Q: What does DFT (r2SCAN) give for MoO$_{3}$ (#173)?
A: The theoretical lowest direct bandgap is 2.95 eV.
As measured, MoO3 (orthorhombic alpha-MoO3, Pnma) has a smallest direct gap of 3.2 eV (nanostructure, diffuse reflectance spectroscopy).

Task: estimate the r²SCAN+rVV10 result for MoP3S2 (P-3m1).
Answer: density 3.58 g/cm³, energy relative to competing phases 28 meV atom⁻¹ and E$_{coh}$ 4.27 eV atom⁻¹

Q: What does hybrid DFT (HSE06) give for GeO$_{2}$ (#62)?
A: The theoretical electronic band gap is 5.00 eV.
When GeO2 (rutile, P42/mnm) is measured, the band gap is 4.68 eV.

Task: estimate the DFT (r2SCAN) result for MnNaRb$_{2}$F$_{6}$ (#139) (remark: the magnetic order is undecided).
Answer: largest local moment 3.26 Bohr magnetons, saturation magnetization 0.31 T and energetic preference for ferromagnetism over the lowest-lying alternative ordering 0.0 meV per magnetic atom

Task: estimate the DFT (r2SCAN) result for Ir2SbAsTe2 (P21).
Answer: density 10.93 g/cm³

Task: estimate the DFT (r2SCAN) result for SnCaO$_{3}$ (#63).
Answer: density 5.64 g/cm³, energy relative to competing phases 33 meV atom⁻¹ and E$_{coh}$ 5.24 eV atom⁻¹
In the lab, SnCaO3 (perovskite type, Pnma) shows a density of 5.572 g/cm³ (X-ray cell volume).

Q: What does HSE06+D3 give for TcVCl$_{6}$ (#5)?
A: The theoretical electronic band gap is 1.62 eV.

Task: estimate the DFT (r2SCAN) result for PdAsPO6 (P312).
Answer: V/N 9.9 Å3/atom

Task: estimate the DFT (r2SCAN) result for NbK$_{2}$O$_{3}$F (#107).
Answer: enthalpy of formation -2.83 eV atom⁻¹

Task: estimate the r²SCAN+rVV10 result for Mn$_{4}$RbAs$_{3}$ (#123).
Answer: density 4.95 g/cm³, energy relative to competing phases -52 meV atom⁻¹ and E$_{coh}$ 3.54 eV atom⁻¹

Q: What does rev-vdW-DF2 give for Cu$_{2}$KSe$_{2}$ (#139)?
A: The V/N is 21.2 Å3/atom.
As measured, Cu2KSe2 (Fmmm) has a volume of 21.91 Å³/atom (diffraction).

Task: estimate the DFT (r2SCAN) result for Li10Ge5IrO18 (P1).
Answer: density 4.94 g/cm³, energy relative to competing phases 41 meV atom⁻¹ and E$_{coh}$ 4.67 eV atom⁻¹

Q: What does r²SCAN+U give for NaCrVF6 (R3)?
A: The density is 3.43 g/cm³.

Q: What does DFT (r2SCAN) give for Cu$_{2}$AsO$_{4}$ (#121)?
A: The largest local moment is 0.39 Bohr magnetons, the saturation magnetization is 0.13 T, the modulus of the electron spin polarization P(E$_{F}$) is 100 % and the energetic preference for ferromagnetism over the lowest-lying alternative ordering is 9 meV per magnetic atom.

Q: What does DFT (PBE) give for GdPd7Si (F-43m)?
A: The enthalpy of formation is -0.53 eV atom⁻¹.

Q: What does hybrid DFT (HSE06) give for Mg$_{2}$PCl (#122)?
A: The theoretical electronic band gap is 2.67 eV.

Q: What does DFT (r2SCAN) give for CsRhF4 (I4/mcm)?
A: The magnetization M is 0.00 μB per atom.

Q: What does hybrid DFT (HSE06) give for InTlSe$_{2}$ (#119)?
A: The theoretical electronic band gap is 1.54 eV.
Experiment gives InTlSe2 (I4/mcm) a band gap of 1.12 eV (thermal gap from electrical transport).

Q: What does DFT (r2SCAN) give for CaCu3Co4O12 (Im-3)?
A: The V/N is 8.8 Å3/atom.

Q: What does r²SCAN+rVV10 give for LaTlO$_{2}$Cl$_{2}$ (#99)?
A: The enthalpy of formation is -2.11 eV atom⁻¹.

Task: estimate the hybrid DFT (HSE06) result for BeCuN (#139).
Answer: magnetization M 0.00 μB per atom

Task: estimate the r²SCAN+rVV10 result for K$_{2}$ZnC$_{2}$O$_{6}$ (#166).
Answer: density 3.39 g/cm³ and E$_{coh}$ 5.07 eV atom⁻¹

Q: What does DFT (r2SCAN) give for ZrCs$_{2}$O$_{3}$ (#63)?
A: The enthalpy of formation is -2.67 eV atom⁻¹.

Task: estimate the DFT (r2SCAN) result for orthorhombic ZrSrO$_{3}$ (#62).
Answer: modulus of elasticity in shear 90 GPa and elastic modulus 227 GPa
Measurements on it find a Young's modulus of 169.5 GPa (perovskite, ceramic, pressureless sintered, nanoindentation).

Q: What does harmonic phonons (r²SCAN+U, with PBE+U's Born charges) give for WVRa$_{2}$O$_{6}$ (#225) (element: V)?
A: The lowest ω$_{opt}$(Γ) (r2SCAN+U, < 0 if imaginary) is 102 cm-1, the highest Γ-point phonon frequency without LO-TO splitting (r2SCAN+U) is 718 cm-1, the min ω$_{ph}$(q) over cell-doubling q (r2SCAN+U, < 0 if imaginary) is 70 cm-1, the wavenumber of the largest imaginary mode at the r²SCAN+U level (written as negative, 0 if absent) is 0 cm-1, the maximum phonon frequency (r2SCAN+U) is 721 cm-1 and the average phonon frequency (r2SCAN+U) is 310 cm-1.

Q: What does DFT (r2SCAN) give for Pt$_{2}$Ir$_{13}$Sc$_{5}$ (#123)?
A: The magnetization M is 0.00 μB per atom.

Q: What does r²SCAN+U give for MnNaP$_{2}$O$_{7}$ (#1)?
A: The theoretical lowest direct bandgap is 1.18 eV.

Task: estimate the G0W0 from r²SCAN, before the exciton result for tetragonal YOCl.
Answer: one-shot GW bandgap before subtracting the exciton binding energy 7.29 eV

Task: estimate the optB86b-vdW result for Ba$_{2}$Rb$_{2}$As (#166).
Answer: density 2.80 g/cm³, energy relative to competing phases 62 meV atom⁻¹ and D(E$_{F}$) 0.80 per eV per atom

Q: What does DFT (r2SCAN) give for CoCaN (#131)?
A: The enthalpy of formation is -0.71 eV atom⁻¹.

Task: estimate the HSEsol result for MgLiCsTe$_{2}$ (#119).
Answer: theoretical lowest direct bandgap 3.25 eV, density 4.26 g/cm³ and energy relative to competing phases -37 meV atom⁻¹

Q: What does HSE06 with spin-orbit coupling give for TlBi2O4Br (P4/mmm)?
A: The difference between the direct and fundamental band gaps (HSE06+SOC) is 0.76 eV and the E$_{g}$(HSE06) − E$_{g}$(HSE06+SOC) is 0.21 eV.